Simulation summary

According to EAM (force field), Pt2Cu5Ni (I4/mmm) (+2% biaxial strain in the (100) plane, other dimensions held) has an energy relative to the unstrained cell of 10.28 meV/atom and a mean in-plane stress, positive in tension of 6.511 GPa.
At the vdW-DF2 level, Ba2MnTeO6 (Fm-3m) (remark: not the ground state) shows a net moment of 0.5 μB per atom.
According to HSE12s, K2TiBr4Cl2 (I4/mmm) has a computed band gap of 2.8 eV.
According to DFT-HSE06, AlO (Imm2) has a computed smallest direct gap of 3.317 eV.
According to DFT-PBEsol, iridium(IV) oxide (IrO2) (P42/mnm) (+1% uniaxial strain along [100]) (remark: without LO-TO splitting) has a top optical phonon of 749 cm⁻¹. Experimentally, unstrained IrO2 (rutile, P42/mnm) has a highest zone-centre phonon of 752 cm⁻¹ (Raman scattering).
According to DFT-HSE06, SrThBr6 (R-3) has a volume of 40 Å³ per atom.
According to MACE-MPA-0 (machine-learned potential), BaZnNiGa (R3m) has a volume of 24 Å³ per atom.
According to DFT-PBEsol, BeAg2SnTe4 (I-42m) has an elastic constant C33 of 67.04 GPa, an elastic constant C44 of 22.64 GPa, a highest zone-centre vibration of the computed cell of 461.7 cm⁻¹, a Poisson's ratio (Hill average) of 0.352, a longitudinal speed of sound in a polycrystal of 3.411 km/s and a transverse speed of sound in a polycrystal of 1.630 km/s.
According to r2SCAN+D3(BJ)-ATM, Ca3MgRh4N4 (I4/mmm) has an energy of formation of -0.6 eV per atom.
At the vdW-DF2 level, YPdAg4 (F-43m) (on the lattice of CaPdAg4) shows a density of states within about 0.2 eV of the Fermi level of 0.714 states/eV per atom.
At the DFT-r2SCAN level, SrCaPb2TeSe2S (Pm) shows an energy of formation of -1.4 eV per atom.
At the LMBJ level, Mg4Se3Te (Cm) (+1% uniaxial strain along [010]) shows a computed band gap of 3.3 eV.
According to PET-OMat-S (machine-learned potential), Hg4S3Te (Pmn21) has an energy of formation of -0.1 eV per atom.
At the DFT-PBEsol level, SbGa3Se4Te2 (Cm) shows an energy of formation of -0.3 eV per atom.
At the optB88-vdW level, Mo4AlSnC2 (P-6m2) shows a density of states within about 0.2 eV of the Fermi level of 0.696 states/eV per atom.
According to DFT (LDA), CsRbK4Te2H2 (I4/mmm) (-3% uniaxial strain along [110]) has a computed band gap of 2.1 eV.